DFT results

With HSE12s, we obtain for TaPt (Pmma) a volume of 16.0 Å³ per atom.
With DFT-LDA, we obtain for In$_{3}$GaP$_{4}$ (P3m1) a volume of 23.6 Å³ per atom.
With r2SCAN+rVV10, we obtain for Y$_{2}$CoGe$_{3}$ (Cm) a volume of 18.9 Å³ per atom.
Calculations on Zr$_{4}$CN$_{3}$ (Pm$\bar{3}$m) with TM yield a volume of 12.2 Å³ per atom.
With HISS, we obtain for KNa$_{2}$BiBr$_{6}$ (R3) (biaxially strained by +1.6% in the (0001) plane) a volume of 34.7 Å³ per atom.
Calculations on double perovskite Sr$_{2}$AlTaO$_{6}$ with DFT-LDA yield a volume of 11.4 Å³ per atom.
With DFT-LDA, we obtain for HfAuCuZn (F-43m) a volume of 15.1 Å³ per atom.
Calculations on HfTiSe$_{2}$Te$_{2}$ (Pm) (biaxially strained by +1.5% in the (100) plane) with r2SCAN+rVV10 yield a volume of 27.0 Å³ per atom.
Calculations on CaCO$_{3}$ (Imm2) with HSE06 hybrid DFT yield a volume of 12.1 Å³ per atom. Experimentally, CaCO3 (R-3c) has a volume of 12.22 Å³/atom (diffraction).
Calculations on Pt$_{2}$RhAl (P4/mmm) with HISS yield a volume of 14.1 Å³ per atom.
Calculations on TiMoGe$_{4}$ (Cmmm) with r2SCAN meta-GGA yield a volume of 15.4 Å³ per atom.
Calculations on Na$_{2}$Li$_{4}$AsSb (Pmm2) with r2SCAN meta-GGA yield a volume of 20.8 Å³ per atom.
With MACE-MPA-0+D3(BJ) (machine-learned potential), we obtain for Mg$_{4}$ZnCdSe$_{6}$ (P1) a volume of 26.0 Å³ per atom.
With r2SCAN meta-GGA, we obtain for Ge$_{3}$SeTe$_{2}$ (Immm) a volume of 25.1 Å³ per atom.
Calculations on BaRh2GeAs (I4mm) (+1.5% biaxial strain in the (001) plane) with r2SCAN meta-GGA yield a volume of 21.9 Å³ per atom.
Calculations on CdHfO$_{3}$ (Cmcm) with mBEEF yield a volume of 12.3 Å³ per atom.